Formula, Symmetry, System, Method, Remark, Result, observed
cubic aluminum nitride, F-43m, +2% biaxial (111) strain at constant perpendicular cell length, PBE, -, electron effective mass m* 0.38 mₑ, -
monoclinic CdSbS2Br, C2/m, -, r2SCAN+D3(BJ), doubtful: it includes the strain energy of another functional's geometry, formation energy per atom -0.7 eV per atom, -
cubic cesium thallium trichloride, Fm-3m, -, LDA, -, formation energy per atom -1.6 eV per atom, -
simple cubic antimony, -, initial space group: Pm-3m, PET-MAD-S 1.6 (machine-learned potential), -, volume per atom 29 Å^3/atom, volume = 31.55 Å³/atom (diffraction)
monoclinic ZrHf3C2N2, Pm, +1% uniaxial deformation along [001], PBEsol, -, lattice parameter a 5.585 Å; b 3.225 Å; cell parameter along the c axis 5.651 Å; theoretical density 11.76 g/cm3; mean nearest-neighbour (NN) spacing 2.276 Å; smallest first-neighbour distance of nitrogen 2.271 Å, -
CGeSi4, Imm2, -, PET-MAD-S 1.6 (machine-learned potential), -, volume per atom 17 Å^3/atom, -
trigonal SnTa, P-3m1, -, PBE, -, volume per atom 25 Å^3/atom, -
rhombohedral Co3Pd2, R-3m, -, revPBE, -, "near-Fermi-level density of states (DOS, window half-width ≈ 0.2 eV) 0.938 states/eV per atom; near-EF spin polarization -67.91 %; largest atomic spin magnetic moment 1.980 Bohr magnetons", -